## rhombohedral ordered Ta0.5Nb0.5C (R-3m), +2.25% biaxial strain in the (0001) plane
LDA results
volume per atom: 11.0 Å3/atom

## tetragonal ordered In0.5Al0.5P (P-4m2), +2% uniaxial strain along [001]
PBE results
volume per atom: 23.9 Å3/atom

## trigonal ordered Zn0.5Cd0.5Te (P3m1), -0.75% uniaxial strain along [11-20]
PET-OMat-S (machine-learned potential) results
volume per atom: 32.8 Å3/atom

## trigonal PdTeSe (P3m1), +2% biaxial strain in the (11-20) plane
PBE+D3(BJ) results
volume per atom: 21.9 Å3/atom

## tetragonal ordered Hf0.25Zr0.5Ti0.25S2 (I-42m)
PBEsol+U results
volume per atom: 19.9 Å3/atom

## hexagonal Hf3Co3Ge2Si (P-6)
MACE-MPA-0 (machine-learned potential) results
volume per atom: 15.0 Å3/atom

## rhombohedral Co5PdO8 (R-3m)
PBE+U results
volume per atom: 10.7 Å3/atom

## orthorhombic NiSi (Pmmn), -1.2% uniaxial strain along [010]
PET-OMat-S (machine-learned potential) results
volume per atom: 11.6 Å3/atom
experiment: unstrained NiSi (Pnma): volume 12.10 Å³/atom (diffraction)

## tetragonal AgIn (P4/mmm)
r2SCAN results
volume per atom: 20.4 Å3/atom

## tetragonal ordered Zn2Sn0.5Si0.5O4 (I-4)
PBEsol results
volume per atom: 12.3 Å3/atom

## trigonal Ga3NPAs (P3m1)
PBEsol results
volume per atom: 17.9 Å3/atom

## monoclinic RhPtCo3Al10 (Pm), +0.75% biaxial strain in the (001) plane
PET-OMAD-S (machine-learned potential) results
volume per atom: 15.7 Å3/atom

## GeSi2O6 (C2), +1% uniaxial strain along [001]
PBE results
volume per atom: 13.7 Å3/atom

## orthorhombic Ta2AlGe (Immm)
PBE results
volume per atom: 16.9 Å3/atom

## monoclinic WRe3STe7 (Pm)
r2SCAN+rVV10 results
volume per atom: 24.9 Å3/atom

## FeCo6Pt (P4/mmm), +0.75% biaxial strain in the (110) plane
PET-OMat-S (machine-learned potential) results
volume per atom: 11.7 Å3/atom

## Hf2ZrTiN4 (P2/m), -1% biaxial strain in the (100) plane
PBEsol results
volume per atom: 10.9 Å3/atom

## hexagonal ordered MoS1.5Te0.5 (P-6m2), +1% biaxial strain in the (0001) plane
LDA results
volume per atom: 19.0 Å3/atom

## hexagonal NbCu (P-6m2)
PET-OMat-S (machine-learned potential) results
volume per atom: 15.6 Å3/atom

## orthorhombic perovskite LaInO3, +1% biaxial strain in the (001) plane
PET-MAD-S 1.6 (machine-learned potential) results
volume per atom: 14.2 Å3/atom
experiment: unstrained LaInO3 (Pnma): volume 13.97 Å³/atom (295 K, diffraction)

## cubic ordered In0.75Ga0.25 (Fm-3m)
PET-OMat-S (machine-learned potential) results
volume per atom: 25.7 Å3/atom

## trigonal TiSn2C3 (P3m1)
MACE-MPA-0 (machine-learned potential) results
volume per atom: 14.6 Å3/atom

## orthorhombic PbSnSTe (Pmm2), -0.5% biaxial strain in the (001) plane
LDA results
volume per atom: 29.0 Å3/atom

## Mn3Ni2AgP3 (Amm2), +0.8% biaxial strain in the (001) plane
MACE-MPA-0 (machine-learned potential) results
volume per atom: 13.0 Å3/atom